We ran DFT-PBEsol on Cr2MnSiSe6 [R3, No. 146] and found that its net spin moment is 0.93 μ_B/atom. We ran hybrid DFT (HSE06) on alpha-cristobalite GeO2 [P41212] (+1.6% biaxial strain in the (100) plane) and found that its atomic volume is 16.1 Å³ per atom. Experimentally, unstrained GeO2 (P42/mnm) has a volume of 9.26 Å³/atom (diffraction).